{"compound": "B1 cadmium selenide", "method": "r2SCAN meta-GGA", "DOS within ~0.4 eV of EF [states/eV per atom]": 0.258}
{"compound": "rocksalt indium antimonide", "method": "TPSS", "V/N [Å^3/atom]": 28.4, "measured": "InSb (F-43m): volume 33.98 Å³/atom (diffraction)"}
{"compound": "Cu₂Ni₂InSb", "space_group": "P4̄m2, #115", "system": "2/2 SL", "method": "DFT (PBEsol)", "DOS within ~0.4 eV of EF [states/eV per atom]": 0.680}
{"compound": "Co₃Ni", "space_group": "P4/mmm, #123", "method": "DFT (PBEsol)", "V/N [Å^3/atom]": 10.4}
{"compound": "TiVN₂", "space_group": "R3̄m, #166", "system": "1/1 SL", "method": "LAK", "V/N [Å^3/atom]": 9.3}
{"compound": "AgF2", "space_group": "Immm", "method": "PBEsol+D3", "remark": "doubtful: it includes the strain energy of another functional's geometry", "formation enthalpy [eV per atom]": -1.03, "measured": "AgF2 (Pbca): formation enthalpy -354 kJ/mol (298.15 K)"}
{"compound": "CrSCl", "system": "sheet", "method": "DFT-LDA", "calculated band gap [eV]": 1.08}
{"compound": "AgIn", "space_group": "Pnma", "method": "r2SCAN meta-GGA", "volumetric mass density [g/cm^3]": 8.848, "average nearest-neighbor distance ⟨dNN⟩ [angstrom]": 2.875, "a [angstrom]": 6.242, "b [angstrom]": 4.587, "c [angstrom]": 5.838, "mean separation ⟨d⟩ between silver and its 8 closest neighbors [angstrom]": 2.929}
{"compound": "Hf₂CrZn", "space_group": "P4/mmm, #123", "method": "DFT-LDA", "DOS within ~0.4 eV of EF [states/eV per atom]": 1.088}
{"compound": "scheelite-type barium tungstate", "method": "DFT (PBEsol)", "formation enthalpy [eV per atom]": -2.68, "measured": "formation enthalpy -402 kcal/mol (298 K)"}
{"compound": "ordered Cd₀.₇₅Mg₀.₂₅S", "space_group": "R3m, #160", "method": "r2SCAN meta-GGA", "hole eff. mass (directional harmonic avg.) [m_0]": 0.460}
{"compound": "NiPtZn6", "space_group": "P4/mmm", "system": "1 + 1 superlattice", "method": "SCAN", "remark": "doubtful: it includes the strain energy of another functional's geometry", "formation enthalpy [eV per atom]": -0.30}
{"compound": "MoRuSi", "space_group": "Pnma, #62", "method": "HSE06 hybrid DFT", "V/N [Å^3/atom]": 13.7}
{"compound": "U₂SbAsSe₂", "space_group": "P2₁/m, #11", "system": "2/2 SL", "method": "DFT (PBEsol)", "mean separation ⟨d⟩ between antimony and its 8 closest neighbors [angstrom]": 3.020, "mean separation ⟨d⟩ between arsenic and its 8 closest neighbors [angstrom]": 2.937}
{"compound": "ScTlCu₂O₄", "space_group": "P3̄m1, #164", "system": "1/1 SL", "method": "r2SCAN meta-GGA", "DOS within ~0.4 eV of EF [states/eV per atom]": 0.380}
{"compound": "Hf₂Ga", "space_group": "I4/mcm, #140", "method": "rMS-RPBEl", "remark": "doubtful: it includes the strain energy of another functional's geometry", "formation enthalpy [eV per atom]": -0.44}
{"compound": "ordered Hf₀.₅Zr₀.₅Nb", "space_group": "Cmm2, #35", "method": "RPA@r2SCAN", "formation enthalpy [eV per atom]": 0.11}
{"compound": "cubic BaSnO3", "space_group": "Pm-3m", "method": "r2SCAN meta-GGA", "a [angstrom]": 4.131, "volumetric mass density [g/cm^3]": 7.160, "average nearest-neighbor distance ⟨dNN⟩ [angstrom]": 2.237, "mean separation ⟨d⟩ between tin and its 6 closest neighbors [angstrom]": 2.066, "measured": "a = 4.117 Å (cubic), density 7.23 g/cm³ (cubic perovskite, calculated from measured lattice constant)"}
{"compound": "Hf₄In", "space_group": "Immm, #71", "method": "r2SCAN meta-GGA", "volumetric mass density [g/cm^3]": 12.46, "average nearest-neighbor distance ⟨dNN⟩ [angstrom]": 3.067, "a [angstrom]": 3.277, "b [angstrom]": 4.304, "c [angstrom]": 15.66, "mean separation ⟨d⟩ between hafnium and its 12 closest neighbors [angstrom]": 3.149}
{"compound": "ordered NbMo₂.₅W₂.₅", "space_group": "P2/c, #13", "system": "2/2 SL", "method": "r2SCAN meta-GGA", "V/N [Å^3/atom]": 16.1}
{"compound": "K2Na2PoTe", "space_group": "P4mm", "system": "1 + 1 superlattice", "method": "PET-MAD-S 1.6 (machine-learned potential)", "Debye temperature from elastic constants [K]": 165.6}
{"compound": "FeCoNiPt", "space_group": "Pmm2, #25", "system": "1/1 SL", "method": "EAM (force field)", "bulk modulus [GPa]": 185}
{"compound": "NdPt₂SiGe", "space_group": "I4mm, #107", "system": "1/1 SL", "method": "MACE-MPA-0 (machine-learned potential)", "Debye temperature from elastic constants [K]": 217.6}
{"compound": "Fe₃C (iron carbide)", "space_group": "P6₃22, #182", "method": "r2SCAN-L", "total magnetic moment per atom [μ_B/atom]": 1.52, "measured": "Fe3C (cementite, Pnma): saturation moment per atom 1.2 μB (291 K, average per Fe atom at 18 C)"}